Calculated properties

According to DFT-PBE, NaLaZr2O6 (Pmma, No. 51) (Pmma atomic arrangement with 67% mixed pairs) has a cell volume per atom of 14 Å3/atom. According to SevenNet-0+D3(BJ) (machine-learned potential), Al2AsSb (Pmm2, No. 25) has a cell volume per atom of 26 Å3/atom. Experiment gives ZnCu (Pm-3m) a volume of 12.77 Å³/atom (diffraction). According to BLYP, ZnCu (Pmma, No. 51) has a cell volume per atom of 13 Å3/atom. At the PBE+D3(BJ) level, Nb2SSe3 (P3m1) shows a cell volume per atom of 20 Å3/atom. According to DFT-PBEsol, Ca2MgHgN2I2 (Cmm2, No. 35) has a cell volume per atom of 26 Å3/atom. Experiment gives unstrained ZnSe (P63mc) a volume of 22.39 Å³/atom (diffraction). According to Stillinger-Weber (force field), wurtzite zinc(II) selenide (under biaxial strain of +1% in the (0001) plane) has a cell volume per atom of 23 Å3/atom. Measurements on unstrained BaTiO3 (R3m) find a volume of 12.84 Å³/atom (diffraction). At the DFT-PBE level, rhombohedral barium titanium oxide (R3m, No. 160) (-1.5% strain applied along the [0001] axis) shows a cell volume per atom of 13 Å3/atom. According to SevenNet-0 (machine-learned potential), InGaBi2 (R3m, No. 160) has a cell volume per atom of 37 Å3/atom. As measured, unstrained TaRu (P4/mmm) has a volume of 15.96 Å³/atom (diffraction). At the PET-OMAD-S (machine-learned potential) level, tetragonal TaRu (under biaxial strain of -1% in the (110) plane) shows a cell volume per atom of 15 Å3/atom. According to DFT (LDA), BiAsSe2Te (R3m, No. 160) has a cell volume per atom of 26 Å3/atom. According to DFT-PBEsol, AuCu7O4 (P2/m, No. 10) has a cell volume per atom of 13 Å3/atom. At the MACE-MPA-0 (machine-learned potential) level, Ta3PbS6 (P63/mcm) shows a cell volume per atom of 23 Å3/atom. According to PET-MAD-S 1.6 (machine-learned potential), W4GaTe8 (F-43m, No. 216) has a cell volume per atom of 25 Å3/atom. At the rigid-ion Morse (force field) level, MgZn3O4 (Pm, No. 6) (Pm atomic arrangement with 42% mixed pairs) shows a cell volume per atom of 12 Å3/atom. According to DFT-PBEsol, ZrNbO4 (P21/m) has a cell volume per atom of 11 Å3/atom. According to DFT-PBEsol, Ga2AsN (Cm, No. 8) has a cell volume per atom of 16 Å3/atom.